Calculated properties

TbN in Fm-3m, +1.6% uniaxial strain along [111], other dimensions held | DFT (PBEsol) | mean Fermi velocity 0.651 10⁵ m/s | largest spin moment on one atom 6.014 μB [observed: unstrained TbN (Fm-3m): ordered moment = 7 μB (powder, for Tb, neutron diffraction)]
rock-salt titanium nitride | LDA (VWN) (remark: doubtful) | mean Fermi velocity 7.292 10⁵ m/s